Crystal & Symmetry & System & Method & Theoretical min. direct gap [eV] & expt. \\
\hline
rhombohedral Sn$_{6}$H$_{12}$N$_{3}$OP & R3m, No. 160 & - & HSE06+D3 & 3.346 & - \\
tetragonal HgPb$_{4}$S$_{3}$Se$_{2}$ & I4/mmm, No. 139 & - & LAK & 1.562 & - \\
rhombohedral silver cyanide & R3m, No. 160 & -1% biaxial strain in the (11-20) plane & rev-vdW-DF2 & 3.415 & - \\
orthorhombic-I zirconia & - & +3% shear strain between [010] and [001] & GW (G₀W₀@r2SCAN) & 5.424 & unstrained ZrO2 (monoclinic, P21/c): smallest direct gap = 5.3 eV (electron energy loss spectroscopy) \\